{"compound": "Ag2HgGeS4", "space_group": "I-42m", "system": "Se substituting for S, 1 in 16", "method": "SevenNet-0 (machine-learned potential)", "substitution energy E_sub [eV]": 0.03}
{"compound": "(0 1 0) InGa4As4Sb surface", "space_group": "Cm", "system": "6.2 Å thick film", "method": "r²SCAN", "surface energy per unit area [J/m^2]": 0.66}
{"compound": "BaSi2 (barium silicide)", "space_group": "Pnma", "system": "Si-site Pd (site 3 of 3), substituted fraction x = 1/16", "method": "PBEsol", "substitution energy E_sub [eV]": 0.56}
{"compound": "B35 iron monogermanide", "method": "r²SCAN", "magnetic moment [Bohr magnetons per atom]": 1.01, "measured": "FeGe (cubic B20, P213): saturation moment per atom = 0.5 μB"}
{"compound": "(1 0 0) SrMnRhGe2 surface", "space_group": "I-4m2", "system": "8.2 Å thick film", "method": "HSE06", "remark": "doubtful: it includes the strain energy of another functional's geometry", "surface energy per unit area [J/m^2]": 1.10}
{"compound": "magnesium titanium trioxide perovskite", "space_group": "Pnma", "method": "rSCAN", "remark": "doubtful: it includes the strain energy of another functional's geometry", "E_form [eV/atom]": -3.23, "measured": "MgTiO3 (trigonal, R-3): formation enthalpy = -1572.6 kJ/mol (298 K)"}
{"compound": "Ti3Ge", "space_group": "Pm-3n", "system": "neutral antisite Ti on the Ge sublattice, supercell of 32 atoms", "method": "PBEsol", "near-Fermi-level density of states (DOS, window half-width ≈ 0.4 eV) [states/eV per atom]": 1.330}
{"compound": "Mg2Ni3B", "space_group": "R-3m", "system": "neutral antisite Ni on the Mg sublattice, 24-site supercell, all Δμ = 0 relative to the elemental phases", "method": "r²SCAN", "defect formation energy [eV]": 0.79}
{"compound": "Ga2GeSe", "space_group": "I-42d", "method": "vdW-DF3-opt1", "average volume per atom [Å^3/atom]": 23.6}
{"compound": "Sr4AuGa", "space_group": "P4/mmm", "method": "PBEsol", "bulk modulus B [GPa]": 23}
{"compound": "(1 0 0) ZrRhCuSi2 surface", "space_group": "I-4m2", "system": "5.6 Å thick film", "method": "r²SCAN", "surface energy per unit area [J/m^2]": 2.25}
{"compound": "CeNiB4", "space_group": "I4/mmm", "system": "Ce-site Ba (21-fold site), substituted fraction x = 1/4", "method": "TM", "near-Fermi-level density of states (DOS, window half-width ≈ 0.4 eV) [states/eV per atom]": 0.864}